DFT (r2SCAN) run on hexagonal lanthanum tribromide finished: clamped-ion dielectric permittivity ε(∞) = 4.20
DFT (r2SCAN) run on Ga2O7Si2 (P-1) finished: clamped-ion dielectric permittivity ε(∞) = 3.02, lowest zone-center optical phonon frequency = 139 cm-1, maximum phonon frequency ω_max at Γ (with NAC) = 1233 cm-1
DFT (r2SCAN) run on Mo2O6·H2O (P21) finished: clamped-ion dielectric permittivity ε(∞) = 4.07
DFT (r2SCAN) run on Mg3O12Si3Tb2 (Iba2) finished: clamped-ion dielectric permittivity ε(∞) = 3.18, lowest optical phonon frequency = 88 cm-1, maximum phonon frequency ω_max at Γ (with NAC) = 1021 cm-1, wavenumber span over which the real part of the dielectric function ε1 is negative, within 770 to 1250 cm⁻¹ = 41 cm-1
DFT (r2SCAN) run on CsNi2Se3 (R-3m) finished: clamped-ion dielectric permittivity ε(∞) = 12.53
DFT (r2SCAN) run on K2Pb2O3 (I213) finished: clamped-ion dielectric permittivity ε(∞) = 4.69, lowest optical phonon frequency = 56 cm-1, maximum phonon frequency ω_max at Γ (with NAC) = 618 cm-1
DFT (r2SCAN) run on sodium tetrachloroiodate (I4/mcm) finished: clamped-ion dielectric permittivity ε(∞) = 4.10
DFT (r2SCAN) run on Br6Cl2Li6Mg (Imm2) finished: clamped-ion dielectric permittivity ε(∞) = 3.07, lowest zone-center optical phonon frequency = 63 cm-1, maximum phonon frequency ω_max at Γ (with NAC) = 380 cm-1
DFT (r2SCAN) run on anti-K2NiF4-type Ca4OSb2 finished: clamped-ion dielectric permittivity ε(∞) = 7.69, lowest zone-center optical phonon frequency = 73 cm-1, maximum phonon frequency ω_max at Γ (with NAC) = 390 cm-1, mean polar phonon frequency = 90 cm-1
DFT (r2SCAN) run on thallium monofluoride (Cmcm) finished: clamped-ion dielectric permittivity ε(∞) = 4.06
DFT (r2SCAN) run on zirconium(IV) oxide (P-42_1m) finished: clamped-ion dielectric permittivity ε(∞) = 5.19, lowest zone-center optical phonon frequency = 41 cm-1, maximum phonon frequency ω_max at Γ (with NAC) = 803 cm-1 [measured: ZrO2 (phase not stated): electronic permittivity = 4.8 (refractive index squared)]
hybrid DFT (HSE06) run on AlGaP2 (P-4m2) finished: clamped-ion dielectric permittivity ε(∞) = 8.06, lowest zone-center optical phonon frequency = 130 cm-1, maximum phonon frequency ω_max at Γ (with NAC) = 482 cm-1
DFT (r2SCAN) run on PdPtSe2Sn2 (P2_1) finished: clamped-ion dielectric permittivity ε(∞) = 23.84
DFT (r2SCAN) run on Be2F8K3Na (P-3m1) finished: clamped-ion dielectric permittivity ε(∞) = 1.91
DFT (r2SCAN) run on AlMoO4 (C2/m) finished: clamped-ion dielectric permittivity ε(∞) = 6.03
hybrid DFT (HSE06) run on caesium iodate (R3m) finished: clamped-ion dielectric permittivity ε(∞) = 2.91, lowest zone-center optical phonon frequency = 67 cm-1, maximum phonon frequency ω_max at Γ (with NAC) = 837 cm-1
DFT (r2SCAN) run on Be2C6N6Os (P-3m1) finished: clamped-ion dielectric permittivity ε(∞) = 2.88
DFT (r2SCAN) run on BeF6Hf (R-3) finished: clamped-ion dielectric permittivity ε(∞) = 2.24, lowest optical phonon frequency = 99 cm-1, maximum phonon frequency ω_max at Γ (with NAC) = 680 cm-1, total width Δω of the hyperbolic spectral ranges = 103 cm-1, frequency of the softest polar mode = 171 cm-1
DFT (r2SCAN) run on Al2P4SiZn (Pmn2_1) finished: clamped-ion dielectric permittivity ε(∞) = 8.32
DFT (r2SCAN) run on P2Pd3S2Se6 (P-3m1) finished: clamped-ion dielectric permittivity ε(∞) = 7.32
DFT (r2SCAN) run on cubic perovskite potassium trifluoromagnesate finished: clamped-ion dielectric permittivity ε(∞) = 2.03, lowest optical phonon frequency = 159 cm-1, maximum phonon frequency ω_max at Γ (with NAC) = 567 cm-1, inverse effective dielectric constant (1/ε∞ − 1/ε_0) = 0.331 [measured: electronic permittivity = 1.85 (single crystal, infrared reflectivity at room temperature)]
DFT (r2SCAN) run on KNa2PO4 (I-42m) finished: clamped-ion dielectric permittivity ε(∞) = 2.31
DFT (r2SCAN) run on As3Li7Na2 (P4/mmm) finished: clamped-ion dielectric permittivity ε(∞) = 7.01, lowest zone-center optical phonon frequency = -18 cm-1, maximum phonon frequency ω_max at Γ (with NAC) = 433 cm-1
DFT (r2SCAN) run on AuHfTe3Tl (P2_1/m) finished: clamped-ion dielectric permittivity ε(∞) = 12.90, lowest optical phonon frequency = 14 cm-1, maximum phonon frequency ω_max at Γ (with NAC) = 180 cm-1, maximum principal refractive index n_max = 3.89, ⟨Z*⟩(Tl) = 2.56 e
DFT (r2SCAN) run on scheelite-type rubidium perrhenate finished: clamped-ion dielectric permittivity ε(∞) = 2.57, lowest zone-center optical phonon frequency = 45 cm-1
DFT (r2SCAN) run on S4TiZr (P2/m) finished: clamped-ion dielectric permittivity ε(∞) = 11.03
DFT (r2SCAN) run on AgCl2Na (P4/mmm) finished: clamped-ion dielectric permittivity ε(∞) = 3.46, lowest optical phonon frequency = 54 cm-1, maximum phonon frequency ω_max at Γ (with NAC) = 235 cm-1, ν(Ag) for oscillation in unison with its own images = 66 cm-1
DFT (r2SCAN) run on LB4 (I4_1cd) finished: clamped-ion dielectric permittivity ε(∞) = 2.51, lowest optical phonon frequency = 100 cm-1, maximum phonon frequency ω_max at Γ (with NAC) = 1506 cm-1, inverse effective dielectric constant (1/ε∞ − 1/ε_0) = 0.236
DFT (r2SCAN) run on barium metaniobate (R3m) finished: clamped-ion dielectric permittivity ε(∞) = 4.78, lowest zone-center optical phonon frequency = 33 cm-1, maximum phonon frequency ω_max at Γ (with NAC) = 902 cm-1, mean polar phonon frequency = 51 cm-1
DFT (r2SCAN) run on K2HgF4 (I4/mmm) finished: clamped-ion dielectric permittivity ε(∞) = 2.31
DFT (r2SCAN) run on cesium fluoborate (P4/n) finished: clamped-ion dielectric permittivity ε(∞) = 1.96, lowest optical phonon frequency = 48 cm-1, maximum phonon frequency ω_max at Γ (with NAC) = 1129 cm-1, wavenumber span over which the real part of the dielectric function ε1 is negative, within 770 to 1250 cm⁻¹ = 73 cm-1
DFT (r2SCAN) run on Cs3F6Tl (P2_1/c) finished: clamped-ion dielectric permittivity ε(∞) = 2.28, lowest zone-center optical phonon frequency = 27 cm-1, maximum phonon frequency ω_max at Γ (with NAC) = 445 cm-1